Calculated properties

AlSb [P63/mmc] was studied in MACE-MPA-0 (machine-learned potential), where its volume equals 23.7 Å³/atom. When AlSb (F-43m) is measured, the volume is 28.86 Å³/atom (diffraction). CsKScInCl6 [R3] was studied in LDA, where its energy of mixing from Cs2ScInCl6 and K2ScInCl6 in the R-3 structure equals 4.303 meV/atom. Within M06-SX, SiGe [Fmmm] (at 1 GPa) is found to have a calculated smallest direct gap of 0.496 eV. Within DD-RSH-CAM, NaPbIrH6 [P3m1] is found to have a calculated smallest direct gap of 3.881 eV. La2Rh4NiPdB2 [I4/mmm] (-3% uniaxial strain along [001]) was studied in HSE06, where its volume equals 14.9 Å³/atom. MoNb [Fd-3m] (on the lattice of TaNb) was studied in HSEsol, where its density of states within about 0.2 eV of the Fermi level equals 0.666 states/eV per atom. Within LC-ωPBE, anti-La2O3-type Mg3N2 is found to have a calculated smallest direct gap of 8.206 eV. Experimentally, Mg3N2 (Ia-3) has a band gap of 2.8 eV. TiIrCdAl [F-43m] was studied in PBEsol, where its lowest optical phonon at the zone centre (negative if imaginary) equals 104.9 cm⁻¹.